Simulation summary

formula	space group	system	functional	remark	result	measured
HfZrSi2O8	I-4	-	LAK	-	calculated direct band gap 5.200 eV	-
InGa2ScN4	P-42m	+2% uniaxial strain along [100], other dimensions held	MACE-MPA-0 (machine-learned potential)	-	energy relative to the unstrained structure 2.562 meV atom⁻¹; uniaxial stress (tension positive) 3.058 GPa	-
NbWSi4	C2/m	-3% biaxial strain in the (001) plane, other dimensions held	r2SCAN	-	average DOS within approximately ±0.2 eV of the Fermi level 0.243 states/eV per atom; energy relative to the unstrained structure 44.69 meV atom⁻¹; average of the two in-plane principal stresses (tension taken as positive) -18.05 GPa	-
AlYLu2O6	R32	-	MACE-MPA-0 (machine-learned potential)	-	lowest optical-branch frequency at the BZ center (negative for an imaginary mode) -169.0 cm-1	-
RhCu	P-6m2	-	PET-OMat-S (machine-learned potential)	-	ΔHf 0.09 eV/atom	-
Sb2S2Te	I41md	-	r²SCAN+D3(BJ)	-	ΔHf -0.11 eV/atom	-
Sr2BiTaO6	I4/m	-	PBE	-	calculated direct band gap 2.758 eV	-
orthorhombic lanthanum dititanate	Cmc21	-	PBEsol	-	maximum first-shell bond length around lanthanum 3.050 Å	-
CrTiCN	P4/mmm	-	PET-OMat-S (machine-learned potential)	not the ground state	G_Hill 129.8 GPa; E_Hill 322.1 GPa; elastic tensor component C11 367.4 GPa; elastic tensor component C12 175.7 GPa; elastic tensor component C13 77.63 GPa; elastic tensor component C33 468.1 GPa	-
cubic barium titanium oxide	Pm-3m	-	PBE	without LO-TO splitting	highest-frequency Γ mode without LO–TO splitting 452 cm-1	BaTiO3 (P4mm): highest zone-centre phonon 515 cm⁻¹ (single crystal, Raman)
Cs2Nb2I3Br3	Amm2	+0.5% biaxial strain in the (001) plane	LDA	without LO-TO splitting	highest-frequency Γ mode without LO–TO splitting 294 cm-1	-
Fe2CoPd2Ni	Amm2	-	PET-OMat-S (machine-learned potential)	-	atomic volume 12.8 Å3/atom	-
PdNiGeSi	Pm	+4.5% biaxial strain in the (001) plane	PBE	-	average DOS within approximately ±0.2 eV of the Fermi level 0.295 states/eV per atom; energy relative to the unstrained structure 31.75 meV atom⁻¹; average of the two in-plane principal stresses (tension taken as positive) 7.144 GPa	-
GaAlO3	P21	+0.75% uniaxial strain along [100]	PBEsol	-	conduction-band effective mass 0.41 m_0	-
Sn4C3Ge	Amm2	-	rev-vdW-DF2	-	calculated energy band gap 0.00 eV	-
GeSiO4	P21	-	PBE	-	atomic volume 15.5 Å3/atom	-